Computed values

1. monoclinic CrFeSi2 in P2_1, No. 4, double counting: fixed, kelvin: 600: PBEsol+DMFT at 600 K with a fixed double counting, paramagnetic energy gap from paramagnetic DMFT 0.0 eV, ratio of the DMFT effective mass to the band mass 1.6, DMFT Sommerfeld coefficient C_el/T per formula unit 17.3 mJ/(mol K²), long-lived local magnetic moment (DMFT) 0.7 μ_B, equal-time local moment from DMFT 2.03 μ_B
2. orthorhombic KBaCu2S4 in Amm2, No. 38: r2SCAN meta-GGA net spin moment 0.0 μ_B/atom
3. monoclinic Ba2CoPtO6 in C2/m, No. 12: r2SCAN+U density 7.17 g/cm^3
4. CdS2O7 in P21/c: an optimally tuned hybrid (PBE-based) tuned fraction of short-range exact exchange 36.4 %, second central moment of the Wannier function used in the tuning procedure 2.24 Å²
5. Li3BN2 in I41/amd: r2SCANh average volume per atom 9 Å³/atom [lab value: Li3BN2 (P42/mnm): volume = 9.45 Å³/atom (diffraction)]
6. monoclinic Rb3K2I5 in C2/m, No. 12: r2SCAN+rVV10 E_form -1.6 eV/atom
7. rhombohedral Ni6Mn3Se4S4 in R3m, No. 160, NSP calculation: GGA-PBE theoretical energy gap 0.0 eV
8. Heusler Pd2MnSn: r2SCAN meta-GGA maximum on-site magnetic moment 4.21 μ_B, saturation magnetisation μ_0M_s 0.78 T, absolute spin polarisation at the Fermi level 10 %, energy advantage of parallel spin alignment over the best alternative arrangement 31 meV per magnetic atom [lab value: ordered moment = 4.2 μB (for Mn), saturation moment per atom = 1.058 μB (saturation magnetisation)]